{"formula": "titanium dioxide (TiO2)", "sg": "P3221", "case": "ε_biax = +1.6% in the (0001) plane, all other strains zero", "xc": "PET-OMAD-S (machine-learned potential)", "lowest optical phonon at the zone centre (negative if imaginary) [cm⁻¹]": 69.28}
{"formula": "Al2InBP4", "sg": "P3m1", "case": "+1.5% strain applied along the [0001] axis", "xc": "PET-OMAD-S (machine-learned potential)", "lowest optical phonon at the zone centre (negative if imaginary) [cm⁻¹]": 53.22}
{"formula": "vanadium disulfide (VS2)", "sg": "P-3m1", "case": "+3.6% (0001) biaxial strain", "xc": "DFT-LDA", "lowest optical phonon at the zone centre (negative if imaginary) [cm⁻¹]": 221.9}
{"formula": "ZrTiS4", "sg": "P3m1", "xc": "DFT-LDA", "lowest optical phonon at the zone centre (negative if imaginary) [cm⁻¹]": -76.87}
{"formula": "PbFCl", "sg": "F-43m", "xc": "DFT-LDA", "lowest optical phonon at the zone centre (negative if imaginary) [cm⁻¹]": 51.16}
{"formula": "MoRu2Al", "sg": "Fm-3m", "case": "at 3 GPa", "xc": "PET-OMat-S (machine-learned potential)", "lowest optical phonon at the zone centre (negative if imaginary) [cm⁻¹]": 179.8}
{"formula": "germanium phosphide (GeP)", "case": "two-dimensional structure, biaxial strain ε_∥ = +0.75%", "xc": "DFT-LDA", "lowest optical phonon at the zone centre (negative if imaginary) [cm⁻¹]": 64.01}
{"formula": "Ag2Co3", "sg": "R-3m", "xc": "MACE-MPA-0 (machine-learned potential)", "lowest optical phonon at the zone centre (negative if imaginary) [cm⁻¹]": 41.82}
{"formula": "MoWN2", "sg": "P63/mmc", "case": "-0.75% (0001) biaxial strain", "xc": "DFT (PBE)", "lowest optical phonon at the zone centre (negative if imaginary) [cm⁻¹]": 76.69}
{"formula": "Ag2Mg", "sg": "Cmcm", "case": "pressure: 8 GPa", "xc": "MACE-MPA-0 (machine-learned potential)", "lowest optical phonon at the zone centre (negative if imaginary) [cm⁻¹]": 54.39}
{"formula": "In8O8STe3", "sg": "P4/mmm", "xc": "DFT (PBEsol)", "lowest optical phonon at the zone centre (negative if imaginary) [cm⁻¹]": -115.8}
{"formula": "GaCuSi", "sg": "F-43m", "case": "lattice fixed to that of AgGaSi", "xc": "PET-OMat-S (machine-learned potential)", "lowest optical phonon at the zone centre (negative if imaginary) [cm⁻¹]": 35.38}
{"formula": "Sn3Ge8C", "sg": "Pm", "xc": "GFN1-xTB (tight binding)", "lowest optical phonon at the zone centre (negative if imaginary) [cm⁻¹]": 30.61}
{"formula": "Al3AsSb2", "sg": "Imm2", "xc": "PET-MAD-S 1.6+D3(BJ) (machine-learned potential)", "lowest optical phonon at the zone centre (negative if imaginary) [cm⁻¹]": 66.68}
{"formula": "rutile-type iron(II) fluoride", "xc": "DFT (PBE)", "remark": "not the ground state; doubtful", "lowest optical phonon at the zone centre (negative if imaginary) [cm⁻¹]": 73.86}
{"formula": "Zn3CdO4", "sg": "Amm2", "xc": "SevenNet-l3i5 (machine-learned potential)", "lowest optical phonon at the zone centre (negative if imaginary) [cm⁻¹]": 39.17}
{"formula": "NiK2O2", "sg": "I4/mmm", "case": "-1% (001) biaxial strain", "xc": "DFT (PBEsol)", "lowest optical phonon at the zone centre (negative if imaginary) [cm⁻¹]": 92.15}
{"formula": "ZnSiO3", "sg": "R3c", "xc": "rigid-ion Morse (force field)", "lowest optical phonon at the zone centre (negative if imaginary) [cm⁻¹]": 169.2}
{"formula": "CdCuO2", "sg": "P4/mmm", "xc": "PET-OMat-S (machine-learned potential)", "lowest optical phonon at the zone centre (negative if imaginary) [cm⁻¹]": -62.81}
{"formula": "CuPt-ordered In2PAs", "sg": "R3m", "xc": "DFT (PBEsol)", "lowest optical phonon at the zone centre (negative if imaginary) [cm⁻¹]": 46.02}
{"formula": "Ga2InAs2Sb", "sg": "Imm2", "case": "-1% (001) biaxial strain", "xc": "DFT (PBEsol)", "lowest optical phonon at the zone centre (negative if imaginary) [cm⁻¹]": 41.43}
{"formula": "PdNiSi2", "sg": "Pmn21", "xc": "SevenNet-0 (machine-learned potential)", "remark": "doubtful: it relaxed to a cell whose proportions differ from the given one's by over 8%", "lowest optical phonon at the zone centre (negative if imaginary) [cm⁻¹]": 83.01}
{"formula": "barium antimonate (BaSb2O6)", "sg": "P-31m", "case": "lattice fixed to that of SrSb2O6", "xc": "DFT (PBE)", "lowest optical phonon at the zone centre (negative if imaginary) [cm⁻¹]": 105.0, "mean electronic relative permittivity": 3.546, "long-wavelength refractive index (mean over directions)": 1.883, "birefringence (extraordinary less ordinary index)": -0.154}
{"formula": "germanium (Ge)", "sg": "Ia-3", "case": "pressure: 2 GPa", "xc": "SevenNet-0 (machine-learned potential)", "lowest optical phonon at the zone centre (negative if imaginary) [cm⁻¹]": 48.60}
{"formula": "KNbO3", "sg": "Pm-3m", "case": "-1.2% uniaxial strain along [111]", "xc": "DFT (PBEsol)", "lowest optical phonon at the zone centre (negative if imaginary) [cm⁻¹]": -182.9, "mean electronic relative permittivity": 6.461, "long-wavelength refractive index (mean over directions)": 2.542, "birefringence (extraordinary less ordinary index)": -0.006, "observed": "unstrained KNbO3 (Amm2): refractive index = 2.33 (at 633 nm), size of the birefringence = 0.1478 (single crystal); unstrained KNbO3 (Pm-3m): electronic permittivity = 4.69"}
{"formula": "NiPtIr2Fe4", "sg": "C2/m", "xc": "MACE-MPA-0 (machine-learned potential)", "lowest optical phonon at the zone centre (negative if imaginary) [cm⁻¹]": 73.64}
{"formula": "LaYAl2O6", "sg": "R32", "xc": "SevenNet-l3i5 (machine-learned potential)", "lowest optical phonon at the zone centre (negative if imaginary) [cm⁻¹]": -86.19}
{"formula": "Ge2Sc2Te5", "sg": "P-3m1", "xc": "DFT-LDA", "lowest optical phonon at the zone centre (negative if imaginary) [cm⁻¹]": 38.68}
{"formula": "Ni2PtMn", "sg": "Pmm2", "xc": "SevenNet-0 (machine-learned potential)", "lowest optical phonon at the zone centre (negative if imaginary) [cm⁻¹]": 30.48}
{"formula": "2H-tungsten diselenide", "case": "-2% (0001) biaxial strain", "xc": "optB88-vdW", "lowest optical phonon at the zone centre (negative if imaginary) [cm⁻¹]": 21.83}
{"formula": "2H-indium arsenide", "case": "ε_biax = -4.5% in the (0001) plane, all other strains zero", "xc": "GFN1-xTB (tight binding)", "lowest optical phonon at the zone centre (negative if imaginary) [cm⁻¹]": -35.70}
{"formula": "Hf8C5", "sg": "R-3m", "xc": "PET-MAD-S 1.6 (machine-learned potential)", "lowest optical phonon at the zone centre (negative if imaginary) [cm⁻¹]": 124.3}